[PBE+SOC] gray tin (tin), (001)-plane biaxial strain: +3%, cell clamped out of plane: D(E) averaged from about 0.2 eV below to about 0.2 eV above E_F = 0.094 states/eV per atom
[HSE06@PBE] brucite MgH2O2, pressure: 6 GPa: calculated bandgap = 7.01 eV
[DFT-PBE] tetragonal NbRuRhAl in P4mm, #99: D(E) averaged from about 0.2 eV below to about 0.2 eV above E_F = 0.665 states/eV per atom, mean Fermi speed = 4.008 10⁵ m/s
[WC+SOC] rhombohedral SiTaC2 in R-3m, #166: D(E) averaged from about 0.2 eV below to about 0.2 eV above E_F = 0.269 states/eV per atom, mean Fermi speed = 6.570 10⁵ m/s
[PBE+D3(BJ)] gallium arsenide, [110], [001] shear strain component = +1.5%: m_e* = 0.02 m₀; vs observed: unstrained GaAs (F-43m): electron mass = 0.067 m_e (bulk)
[PET-OMAD-S (machine-learned potential)] β-cesium chloride: longitudinal sound velocity v_l (polycrystalline) = 2.611 km s⁻¹, shear sound speed (polycrystalline) = 1.385 km s⁻¹, Debye temperature from elastic constants = 133.8 K; vs observed: CsCl (CsCl structure, Pm-3m): longitudinal speed of sound = 2.839 km/s (polycrystal, derived from elastic constants and density, VRH average), transverse speed of sound = 1.585 km/s (polycrystal, derived from elastic constants and density, VRH average), Debye temperature = 174 K (0 K, calorimetric, low-temperature limit, low-temperature specific heat)
[DFT-PBEsol] tetragonal In2GaAlAs4 in P-42m, #111: calculated smallest valence-to-conduction band gap at the same k-point = 0.236 eV
[DFT-PBEsol] KCuO2 in C2/m: average K-site bond length (6 nearest neighbors) = 2.669 angstrom
[DFT-r2SCAN] CaGe2 in I4/mmm: D(E) averaged from about 0.2 eV below to about 0.2 eV above E_F = 0.447 states/eV per atom, mean Fermi speed = 5.894 10⁵ m/s
[DFT-r2SCAN] tetragonal YPd2Si2 in I4/mmm, #139: formation enthalpy = -0.99 eV per atom
[BLYP] Pt in Fm-3m, +2.4% shear strain between [110] and [001]: calculated bandgap = 0.00 eV; vs observed: unstrained Pt (Fm-3m): band gap = 0 eV (a metal, no gap)
[DFT (LDA)] zincblende boron phosphide: average volume per atom = 11.3 Å^3/atom; vs observed: volume = 11.77 Å³/atom (diffraction)
[DFT-PBEsol] trigonal InGaAlN3 in P3m1, #156, -2.4% (0001) biaxial strain: unit cell dimension a = 3.181 angstrom, unit cell dimension c = 8.158 angstrom, density = 5.890 g cm⁻³, mean nearest-neighbour distance = 1.929 angstrom, distance from indium to the closest atom in its first coordination shell = 2.065 angstrom, distance from In to its farthest first-shell neighbor = 2.162 angstrom
[DFT-PBEsol] zincblende zinc sulfide in F-43m, #216, pressure: 2.5 GPa: unit cell dimension a = 5.306 angstrom, density = 4.331 g cm⁻³, mean nearest-neighbour distance = 2.298 angstrom, distance from zinc to the closest atom in its first coordination shell = 2.298 angstrom, distance from Zn to its farthest first-shell neighbor = 2.298 angstrom, relative volume variation = -2.899 %; vs observed: ZnS (sphalerite, F-43m) at ambient pressure: a = 5.404 Å, density = 4.04 g/cm³ (298 K)
[BLYP] YNiSb in F-43m: average volume per atom = 22.6 Å^3/atom; vs observed: volume = 20.96 Å³/atom (diffraction)
[HSE06@PBE] rocksalt barium selenide, pressure: 6 GPa: calculated smallest valence-to-conduction band gap at the same k-point = 2.601 eV; vs observed: BaSe (NaCl structure, Fm-3m) at ambient pressure: smallest direct gap = 3.66 eV (2 K, at X)
[PET-OMAD-S (machine-learned potential)] AlGa2P2As in I-4m2: stiffness matrix element C44 = 55.77 GPa, ν_VRH = 0.263, empirically estimated Vickers hardness = 6.379 GPa, longitudinal sound velocity v_l (polycrystalline) = 5.736 km s⁻¹, shear sound speed (polycrystalline) = 3.255 km s⁻¹, Debye temperature from elastic constants = 390.2 K
[DFT-r2SCAN] tetragonal TiTaRu2 in P4/mmm, #123: formation enthalpy = -0.61 eV per atom
[DFT-PBEsol] antiperovskite Ca3NSb: G_Hill = 53.12 GPa, modulus of elasticity (Hill average) = 124.1 GPa, stiffness matrix element C11 = 135.0 GPa, stiffness matrix element C12 = 26.00 GPa, stiffness matrix element C44 = 52.20 GPa, ν_VRH = 0.168
[DFT-r2SCAN] gallium phosphide, -1% (001) biaxial strain: average volume per atom = 20.0 Å^3/atom; vs observed: unstrained GaP (F-43m): volume = 20.24 Å³/atom (diffraction)
[DFT-PBEsol] tetragonal Ga2AlNAs2 in I-4m2, #119: lowest optical phonon frequency at Γ (imaginary shown as negative) = 71.42 1/cm
[DFT (LDA)] monoclinic BaSrNBr in P2/m, #10 (remark: doubtful: it includes the strain energy of another functional's geometry): ΔE_mix vs. R-3m Sr2NBr and R-3m Ba2NBr = 34.25 meV atom⁻¹
[DFT-PBE] L12 ScPd3 in Pm-3m: D(E) averaged from about 0.2 eV below to about 0.2 eV above E_F = 0.667 states/eV per atom, mean Fermi speed = 3.654 10⁵ m/s
[PBE+D3] CuAu-ordered GaP0.5As0.5 in P-4m2, #115: average volume per atom = 22.2 Å^3/atom